DFT results

* CoZn<sub>5</sub>O<sub>6</sub> in #156, +2% biaxial strain in the (0001) plane, other dimensions held: DFT (PBE) (remark: doubtful) electronic density of states near the Fermi level (within about 0.4 eV) 0.103 states/eV per atom, spin polarisation of the electronic states near the Fermi level -81.06 %
* NbW<sub>3</sub>S<sub>7</sub>Se in #156, +1.6% uniaxial strain along [11-20], other dimensions held: optB88-vdW electronic density of states near the Fermi level (within about 0.4 eV) 0.204 states/eV per atom
* Ba3ZrPb2O9 in P4/mmm: DFT (PBE) (remark: doubtful) electronic density of states near the Fermi level (within about 0.4 eV) 0.073 states/eV per atom
* TaNbMo<sub>2</sub>Al<sub>12</sub> in #47, -1.2% uniaxial strain along [100]: r2SCAN meta-GGA electronic density of states near the Fermi level (within about 0.4 eV) 0.344 states/eV per atom, E<sub>strain</sub> 0.914 meV atom⁻¹, applied uniaxial stress (σ > 0 for tension) -1.746 GPa
* Be2LiZnAl2 in Pm, on the lattice of Be2CuZnAl2: DFT (PBEsol) electronic density of states near the Fermi level (within about 0.4 eV) 0.264 states/eV per atom
* Pd2Ni6Ge7Si in Pm, +1% biaxial strain in the (001) plane, other dimensions held: DFT (PBEsol) electronic density of states near the Fermi level (within about 0.4 eV) 0.308 states/eV per atom, E<sub>strain</sub> 2.826 meV atom⁻¹, mean biaxial stress (tension positive) 3.480 GPa
* Ti<sub>3</sub>Mo<sub>5</sub>N<sub>8</sub> in #25, +1.5% uniaxial strain along [001]: DFT (PBEsol) electronic density of states near the Fermi level (within about 0.4 eV) 0.330 states/eV per atom
* LuMn4Al8 in I4/mmm, at 2 GPa: DFT (PBEsol) electronic density of states near the Fermi level (within about 0.4 eV) 0.640 states/eV per atom
* HfTiO<sub>2</sub> in #174: DFT (PBE) electronic density of states near the Fermi level (within about 0.4 eV) 0.168 states/eV per atom
* Ti<sub>3</sub>Mo<sub>3</sub>Co<sub>7</sub> in #160: DFT-LDA electronic density of states near the Fermi level (within about 0.4 eV) 1.168 states/eV per atom
* InSbTe<sub>3</sub> in #12: SCAN electronic density of states near the Fermi level (within about 0.4 eV) 0.264 states/eV per atom
* NiCr2O4 in Fd-3m: DFT (PBE) electronic density of states near the Fermi level (within about 0.4 eV) 0.509 states/eV per atom, spin polarisation of the electronic states near the Fermi level 99.72 %, largest atomic spin magnetic moment 2.313 Bohr magnetons; vs experiment: NiCr2O4 (Fddd): ordered moment 1.83 μB (for Ni, 2 K, neutron powder diffraction)
* PdNi<sub>3</sub>Si<sub>8</sub> in #65: DFT (PBEsol) electronic density of states near the Fermi level (within about 0.4 eV) 0.306 states/eV per atom
* MgAgN in Pnma, +0.8% uniaxial strain along [100]: DFT (PBE) electronic density of states near the Fermi level (within about 0.4 eV) 0.166 states/eV per atom
* LaPtSn in #62, on the lattice of CePtSn: DFT (PBEsol) electronic density of states near the Fermi level (within about 0.4 eV) 0.607 states/eV per atom
* W<sub>3</sub>ZrS<sub>4</sub>Se<sub>4</sub> in #187, +2.4% biaxial strain in the (0001) plane, other dimensions held: optB88-vdW electronic density of states near the Fermi level (within about 0.4 eV) 0.175 states/eV per atom, E<sub>strain</sub> 14.43 meV atom⁻¹, mean biaxial stress (tension positive) 4.624 GPa
* Zr2Nb6C3N5 in P3m1, +3% biaxial strain in the (0001) plane: DFT (PBE) electronic density of states near the Fermi level (within about 0.4 eV) 0.552 states/eV per atom, mean biaxial stress (tension positive) 10.27 GPa
* Mn<sub>3</sub>S<sub>4</sub> in #227: r2SCAN meta-GGA (remark: not the ground state) electronic density of states near the Fermi level (within about 0.4 eV) 0.412 states/eV per atom, spin polarisation of the electronic states near the Fermi level 98.51 %, largest atomic spin magnetic moment 4.266 Bohr magnetons
* NiCu9Al2 in P-3m1, at 2.5 GPa: r2SCAN meta-GGA electronic density of states near the Fermi level (within about 0.4 eV) 0.349 states/eV per atom
* LaRu<sub>4</sub>P<sub>12</sub> in #204, -0.5% uniaxial strain along [001]: DFT (PBEsol) electronic density of states near the Fermi level (within about 0.4 eV) 0.204 states/eV per atom, E<sub>strain</sub> 0.303 meV atom⁻¹, applied uniaxial stress (σ > 0 for tension) -1.296 GPa
* SrAl<sub>3</sub>Ga in #67: PBE+D3(BJ) electronic density of states near the Fermi level (within about 0.4 eV) 0.255 states/eV per atom
* HfTa<sub>2</sub>NbO<sub>8</sub> in #44, -2% uniaxial strain along [010]: r2SCAN meta-GGA electronic density of states near the Fermi level (within about 0.4 eV) 0.293 states/eV per atom, E<sub>strain</sub> 6.024 meV atom⁻¹, applied uniaxial stress (σ > 0 for tension) -7.547 GPa
* HfV<sub>3</sub>O<sub>8</sub> in #71, at 3 GPa: optB88-vdW electronic density of states near the Fermi level (within about 0.4 eV) 0.470 states/eV per atom, spin polarisation of the electronic states near the Fermi level 94.61 %, largest atomic spin magnetic moment 1.055 Bohr magnetons
* cubic rhenium(VI) oxide in #221: optB88-vdW electronic density of states near the Fermi level (within about 0.4 eV) 0.228 states/eV per atom